Ba4IrS6 (space group R-3c) was studied in DFT-r2SCAN, where its volume equals 27.2 Å³ per atom.
Within DFT-PBEsol, Ag₅Li₃ (space group P4/mmm) is found to have a volume of 16.9 Å³ per atom.
KVSe₂ (space group P6₃/mmc) was studied in DFT (LDA), where its volume equals 19.9 Å³ per atom.
Within DFT-PBEsol, Heusler-type Mn₃Si (ε_biax = +1% in the (001) plane) (remark: doubtful) is found to have a volume of 10.9 Å³ per atom. Experiment gives unstrained Mn3Si (Fm-3m) a volume of 11.67 Å³/atom (diffraction).
Within PET-OMat-S (machine-learned potential), CrCoPd₆ (space group P4/mmm) (remark: not the ground state) is found to have a volume of 14.5 Å³ per atom.
Hg₂Mg₃Se₄Te (space group Imm2) was studied in DFT-PBEsol, where its volume equals 28.5 Å³ per atom.
PtNi₃Si₂ (space group P6̄m2) (under 1.5 GPa) was studied in DFT-r2SCAN, where its volume equals 11.8 Å³ per atom.
SrY₂F₈ (space group P4/mmm) was studied in SevenNet-l3i5 (machine-learned potential), where its volume equals 16.0 Å³ per atom.
Within DFT-r2SCAN, FePtGa₂ (space group P4/mmm) (remark: doubtful: it relaxed to a cell whose proportions differ from the given one's by over 8%) is found to have a volume of 14.0 Å³ per atom.
Within DFT-r2SCAN, HfZr₃Ti₄Ge₄ (space group Amm2) is found to have a volume of 18.0 Å³ per atom.
LaNbS₄ (space group I4₁/a) was studied in SevenNet-0 (machine-learned potential), where its volume equals 24.8 Å³ per atom.
Sc₂CI₂ (space group P3̄m1) was studied in PET-OMat-S+D3(BJ) (machine-learned potential), where its volume equals 22.6 Å³ per atom.